Task: estimate the DFT (PBEsol) result for the point defect Pt_Pd (next to 4 Cr and 8 Pd) in CrPd6Ga (space group P4/mmm) (site fraction 1/24).
Answer: N(E) within ~0.4 eV of EF 0.965 states/eV per atom, spin polarization around the Fermi energy 40.96 %, net spin magnetization integrated over the cell 9.424 Bohr magnetons and highest spin moment of any atom 2.627 Bohr magnetons

Q: What does r2SCAN meta-GGA give for the point defect W_Cr (site 1 of 2) in Cr3C2 (space group Cmcm) (site fraction 1/18)?
A: The ΔE_sub is 0.67 eV.

Q: What does r2SCAN meta-GGA give for an InGa3PSb3(0 1 0) slab (space group P1) (6.4 Å slab)?
A: The nearest-neighbor distance averaged over all atoms is 2.529 Å, the geometric slab thickness excluding atomic radii is 5.104 Å and the closest atom–atom distance is 2.334 Å.

Task: estimate the r2SCAN meta-GGA result for wurtzite InSb (space group P63mc).
Answer: V/N 35.2 Å3/atom
In the lab, InSb (F-43m) shows a volume of 33.85 Å³/atom (diffraction).

Q: What does SG4 give for an InAlSe2(1 0 0) slab (space group I4/mcm) (8.1 Å slab)?
A: The work function is 4.90 eV.

Task: estimate the r2SCAN meta-GGA result for the point defect Ag_Ir (site 1 of 4) in ScTi2Ir9 (space group P4/mmm) (11.1% Ag doping).
Answer: N(E) within ~0.4 eV of EF 0.743 states/eV per atom

Task: estimate the HSE06 hybrid DFT result for a ZrV2(10-10) slab (space group P63/mmc) (13.4 Å slab).
Answer: work function 3.56 eV

Q: What does HSE06 hybrid DFT give for a BeAg2SnS4(1 0 0) slab (space group I-42m) (10.5 Å slab)?
A: The computed minimum direct energy gap is 1.797 eV.

Q: What does DFT (PBEsol) give for Ga2Al2B2AsP5 (space group C2) (remark: doubtful: it relaxed to a cell whose proportions differ from the given one's by over 8%)?
A: The V/N is 17.5 Å3/atom.

Q: What does r²SCAN+D3(BJ) give for a substitutional vanadium impurity at the W site (next to 5 S and 1 Te) in a sheet of W2S3Te (site fraction 1/12)?
A: The ΔE_sub is -0.21 eV.

Task: estimate the DFT (PBEsol) result for a W3Mo2Ni(0 1 0) slab (space group Amm2) (9.7 Å slab).
Answer: computed band-gap energy 0.00 eV

Task: estimate the AM05 result for Ga2AlTe4 (space group I-42m).
Answer: V/N 31.8 Å3/atom

Q: What does HSE06 hybrid DFT give for a Hg2Zn2S3Se(0 1 0) slab (space group Cm) (6.0 Å slab)?
A: The E_vac − E_CBM is 3.84 eV.

Q: What does DFT (PBEsol) give for the (100) surface of Ag2CdGeS4 (space group I-42m) (8.4 Å film)?
A: The γ_surf is 0.71 J/m2.

Task: estimate the HSE06 hybrid DFT result for AgGaTe2 (space group P21/c).
Answer: V/N 30.5 Å3/atom
In experiments on AgGaTe2 (I-42d), the volume is 29.51 Å³/atom (diffraction).

Task: estimate the revTPSS result for a La2STe2(1 1 0) slab (space group Cmc21) (8.7 Å slab).
Answer: ionization potential (IP) 4.94 eV